Q: What does hybrid DFT (HSE06) give for monoclinic Ir₂Ti₆CaSr₇O₂₄ [P2]?
A: The net magnetic moment μ is 0.00 μB/atom.

Q: What does r2SCAN+rVV10 give for trigonal HgTe [P3₂21]?
A: The bulk modulus is 27 GPa.
Experiment gives HgTe (zincblende, F-43m) a bulk modulus of 42.3 GPa.

Task: estimate the DFT (r2SCAN) result for the (100) surface plane of tetragonal ZnCdTe₂ [I-42d].
Answer: γ_surf 0.39 J/m²

Task: estimate the hybrid DFT (HSE06) result for triclinic V₄Nb₄CaBa₇O₂₄ [P1].
Answer: calculated band-gap energy 2.33 eV

Q: What does DFT (r2SCAN) give for rhombohedral Al₃CuSc₂ [R-3m]?
A: The surface energy γ of the lowest-energy face in its most stable termination is 1.42 J/m².

Q: What does DFT (r2SCAN) give for Nd5Co2O12 [C2/m] (remark: 4f moments left out; the magnetic order is undecided)?
A: The maximum local magnetic moment is 1.05 μ_B, the μ_0M is 0.13 T, the abs(P(E_F)) is 100 % and the energy of the lowest non-ferromagnetic order relative to the ferromagnetic state is 0.0 meV per magnetic atom.

Task: estimate the r2SCAN+U result for triclinic MoVFeO₇ [P-1].
Answer: formation energy -2.00 eV atom⁻¹

Q: What does the study of a defect (r2SCAN, against HSE06's band edges) give for a substitutional magnesium impurity at the silicon site in 10H-SiC [P3m1]?
A: The ΔE_f of the defect at midgap under optimal growth conditions for its formation is 3.38 eV.

Q: What does hybrid DFT (HSE06) give for orthorhombic CdMgSe₂ [Pna2₁]?
A: The calculated band-gap energy is 2.58 eV.

Q: What does r2SCANh give for orthorhombic Bi₂Ba₅O₂ [Pnma]?
A: The calculated band-gap energy is 1.65 eV.

Q: What does DFT (r2SCAN) give for rhombohedral Ag₃NSeO₃ [R3c]?
A: The ε_elec from r2SCAN is 5.13.

Task: estimate the hybrid DFT (HSE06) result for tetragonal CrRaO₄ [I4₁/a].
Answer: calculated minimum direct band gap 4.20 eV and calculated SOC-corrected band gap 4.15 eV

Q: What does DFT (r2SCAN) give for interstitial Cu in Pd7Au5 [C2/m]?
A: The E_bind (single Cu interstitial) is -2.15 eV, the lattice volume expansion due to a single copper interstitial is 20.9 Å³ and the change in total cell magnetisation on addition of one copper atom is 0.00 μ_B.

Q: What does DFT (r2SCAN) give for rhombohedral SnSrO₃ [R-3]?
A: The formation energy is -2.42 eV atom⁻¹.

Task: estimate the hybrid DFT (HSE06) result for CuSbF6 [Fm-3m].
Answer: calculated minimum direct band gap 1.50 eV, mass per unit volume 3.53 g/cm³ and energy relative to competing phases 69 meV atom⁻¹

Q: What does DFT (r2SCAN) give for monoclinic Bi₄La₂O₉ [C2]?
A: The volume is 16.9 Å³ per atom.

Q: What does DFT (r2SCAN) give for monoclinic Co₁₅SiB₁₆ [Cm]?
A: The formation energy is -0.21 eV atom⁻¹.

Task: estimate the DFT (r2SCAN) result for Ni5ZrO4(BO3)2 [Pmc21] (remark: the magnetic order is undecided).
Answer: net magnetic moment μ 0.11 μB/atom

Q: What does r2SCAN+rVV10 give for cubic AgCsTeS₃ [P2₁3]?
A: The volume is 32.8 Å³ per atom.

Q: What does DFT (r2SCAN) give for monoclinic fergusonite-type NbHoO₄ (remark: 4f levels left out)?
A: The calculated band-gap energy is 4.14 eV.
As measured, it has a band gap of 4.9 eV (monoclinic fergusonite, powder, 300 K, diffuse reflectance).

Q: What does DFT (r2SCAN) give for MoSi2-type Ti2Pd [I4/mmm]?
A: The volume is 15.9 Å³ per atom.
As measured, it has a volume of 16.00 Å³/atom (diffraction).

Task: estimate the r2SCAN+rVV10 result for rhombohedral Zr₃MnSe₈ [R-3m].
Answer: formation energy -1.29 eV atom⁻¹

Q: What does DFT (r2SCAN) give for the (101) surface of tetragonal Mo5Si3 [I4/mcm]?
A: The γ_surf is 2.44 J/m².

Task: estimate the DFT (r2SCAN) result for MnIr2 [Cm].
Answer: formation energy -0.28 eV atom⁻¹